r2SCAN meta-GGA predicts that VMo2Si2 (P4/mbm) has a formation energy per atom of -0.36 eV/atom. r2SCAN meta-GGA predicts that monoclinic AlO5SiY (No. 14) has a formation energy per atom of -3.37 eV/atom. r2SCAN+U gives tetragonal BaCuO2 (No. 141) a rigidity modulus of 34 GPa and an elastic modulus (E) of 92 GPa. PBEsol+DMFT at 600 K with U = 4 eV and a fixed double counting, paramagnetic gives trigonal AlTi4V7 (No. 164) (u: 4.0, double counting: fixed, bands: pbesol, kelvin: 600) a DMFT gap in the paramagnetic phase of 0.0 eV, a mass renormalisation factor within DMFT of 1.76, a Sommerfeld constant per formula unit calculated within DMFT of 104.8 mJ/(mol K²), a maximum persistent local magnetic moment along one axis in the paramagnetic state (DMFT) of 1.35 μB and a largest unscreened (instantaneous) local moment along one axis within DMFT of 2.32 μB. r2SCAN meta-GGA gives triclinic AlFO2Sr (No. 1) a net magnetization of 0.00 μB/atom. r2SCAN meta-GGA gives monoclinic SiTi2Zn3 (No. 15) a mean atomic volume of 14.5 Å³ per atom. r2SCAN meta-GGA gives ZrGe2N4 (P21/m) a D_calc of 5.34 g/cm^3, a formation energy ΔE_cp relative to the most competing phases of 71 meV atom⁻¹ and an E_coh per atom of 5.30 eV/atom. LAK gives orthorhombic BaSi2 a mean atomic volume of 30.4 Å³ per atom. In experiments on BaSi2 (Pnma), the volume is 29.03 Å³/atom (diffraction). HSE06+D3 predicts that orthorhombic AlSe3Ti (No. 36) (remark: the magnetic order is undecided) has a highest magnetic moment on any atom of 0.84 μB, a saturation magnetization of 0.10 T and an energetic preference for ferromagnetism over the lowest-lying alternative ordering of -1 meV per magnetic atom. r2SCAN+rVV10 gives monoclinic Mg2(CH2O2N)(BO3) (No. 5) a formation energy per atom of -1.93 eV/atom. r2SCAN meta-GGA gives tetragonal Al4Co5 (No. 139) a formation energy per atom of -0.44 eV/atom. HSE06 hybrid DFT predicts that rhombohedral MgO3Tc (No. 148) has a computed band gap E_g of 3.54 eV. r2SCAN meta-GGA predicts that the (331) face of β-Br2Sr has a surface formation energy of 0.22 J/m². r2SCAN+U predicts that monoclinic Fe21NaO32 (No. 5) has a compression modulus of 173 GPa. r2SCAN meta-GGA predicts that Sr8Co3MnGa4As4O12 (P-42m) (remark: the magnetic order is undecided) has a net magnetization of 0.06 μB/atom. r2SCAN meta-GGA gives orthorhombic Co2Ni4Si3 (No. 38) a highest magnetic moment on any atom of 1.10 μB, a saturation magnetization of 0.00 T, an abs((N_↑ − N_↓)/(N_↑ + N_↓)) at E_F of 0.00 % and an energetic preference for ferromagnetism over the lowest-lying alternative ordering of -28 meV per magnetic atom.